HSE06 gives TiN [P63/mmc] (remark: doubtful: it includes the strain energy of another functional's geometry) a formation energy of -1.75 eV/atom. Experiment gives TiN (Fm-3m) a formation enthalpy of -338.1 kJ/mol, or -1.752 eV/atom (298 K).
WC predicts that CsIrS2 [R-3m, #166] has a formation energy of -0.74 eV/atom.
MACE-MPA-0 (machine-learned potential) gives KZn4Sb3 [P4/mmm, #123] a formation energy of -0.15 eV/atom.
r2SCAN predicts that ScAgTe2 [P-3m1, #164] (remark: doubtful: it includes the strain energy of another functional's geometry) has a formation energy of -0.94 eV/atom.
HSE06 predicts that SrCu4Ag [F-43m, #216] (remark: doubtful: it includes the strain energy of another functional's geometry) has a formation energy of -0.01 eV/atom.
r2SCAN gives K2MgTe2 [Ibam, #72] a formation energy of -1.25 eV/atom.
r2SCAN gives InGe2Te3 [P-3m1] a formation energy of -0.12 eV/atom.
r2SCAN predicts that BeMg2Zn2Te5 [R3m] has a formation energy of -0.70 eV/atom.
r2SCAN predicts that Pd2S2IBr3 [Pm, #6] (remark: doubtful: it includes the strain energy of another functional's geometry) has a formation energy of -0.28 eV/atom.
WC gives SrGeS2 [Pm, #6] a formation energy of -1.38 eV/atom.
r²SCAN+D4 predicts that Zn3CdIn2P2N8 [P1, #1] (remark: doubtful: it includes the strain energy of another functional's geometry) has a formation energy of -0.44 eV/atom.
r²SCAN+D3(BJ) predicts that niobium oxytriiodide (NbOI3) [C2/m, #12] has a formation energy of -1.41 eV/atom.
HSE06 predicts that TiAuZn2 [P4/mmm, #123] has a formation energy of -0.20 eV/atom.
HSE06 gives Hf2RuPd [Fm-3m] a formation energy of -0.79 eV/atom.
optB86b-vdW gives La4AlPt3Ge4 [C2, #5] (remark: doubtful: it includes the strain energy of another functional's geometry) a formation energy of -1.01 eV/atom.
SevenNet-0 (machine-learned potential) gives TbSBr [P4/nmm, #129] a formation energy of -1.79 eV/atom.